Calculated properties

[r2SCAN] BaO3 [No. 41] (remark: without LO-TO splitting): maximum zone-center phonon frequency (no LO-TO splitting) = 908 cm⁻¹
[HSE06+D3] Li2HfCl6 [No. 148], -3% [11-20] uniaxial strain (remark: without LO-TO splitting): maximum zone-center phonon frequency (no LO-TO splitting) = 342 cm⁻¹
[PBEsol] Ti3MnFe2 [No. 123], under 2 GPa pressure (remark: without LO-TO splitting): maximum zone-center phonon frequency (no LO-TO splitting) = 375 cm⁻¹
[PBEsol] La2CuO4 [No. 64] (remark: without LO-TO splitting): maximum zone-center phonon frequency (no LO-TO splitting) = 662 cm⁻¹ [observed: highest zone-centre phonon 684 cm⁻¹ (10 K, infrared reflectance with Kramers-Kronig analysis)]
[SevenNet-0 (machine-learned potential)] LaFeCo2 [No. 166] (remark: without LO-TO splitting): maximum zone-center phonon frequency (no LO-TO splitting) = 223 cm⁻¹
[r2SCAN] Ca2AuO2Cl [No. 166] (remark: without LO-TO splitting): maximum zone-center phonon frequency (no LO-TO splitting) = 608 cm⁻¹
[non-SCC DFTB (tight binding)] SiO2 [No. 5], -0.8% (010) biaxial strain (remark: without LO-TO splitting): maximum zone-center phonon frequency (no LO-TO splitting) = 1185 cm⁻¹ [observed: unstrained SiO2 (rutile (stishovite), P42/mnm): highest zone-centre phonon 967 cm⁻¹ (Raman scattering)]
[PET-OMat-S (machine-learned potential)] Hf3VC2Si2 [No. 156] (remark: without LO-TO splitting): maximum zone-center phonon frequency (no LO-TO splitting) = 606 cm⁻¹
[SevenNet-0 (machine-learned potential)] InGaAlVAs4 [No. 6], +2.4% [100] uniaxial strain, lateral dimensions fixed (remark: without LO-TO splitting): maximum zone-center phonon frequency (no LO-TO splitting) = 284 cm⁻¹
[r²SCAN+rVV10] CoTeI [No. 59], +0.8% [100] uniaxial strain (remark: without LO-TO splitting): maximum zone-center phonon frequency (no LO-TO splitting) = 256 cm⁻¹
[LDA] InAlBi2 [No. 59] (remark: without LO-TO splitting): maximum zone-center phonon frequency (no LO-TO splitting) = 211 cm⁻¹
[PET-OMAD-S (machine-learned potential)] LiIrTe2 [No. 164] (remark: without LO-TO splitting): maximum zone-center phonon frequency (no LO-TO splitting) = 331 cm⁻¹
[PET-OMAD-S+D3(BJ) (machine-learned potential)] In2SSe2 [No. 9] (remark: without LO-TO splitting): maximum zone-center phonon frequency (no LO-TO splitting) = 339 cm⁻¹
[HSE06] Ta2Cu [No. 11] (remark: without LO-TO splitting): maximum zone-center phonon frequency (no LO-TO splitting) = 207 cm⁻¹
[EAM (force field)] W3Mo5 [No. 5] (remark: without LO-TO splitting): maximum zone-center phonon frequency (no LO-TO splitting) = 278 cm⁻¹
[r2SCAN] Sr4ZrPb3O12 [P-1], +1.6% biaxial strain in the (010) plane (remark: without LO-TO splitting): maximum zone-center phonon frequency (no LO-TO splitting) = 681 cm⁻¹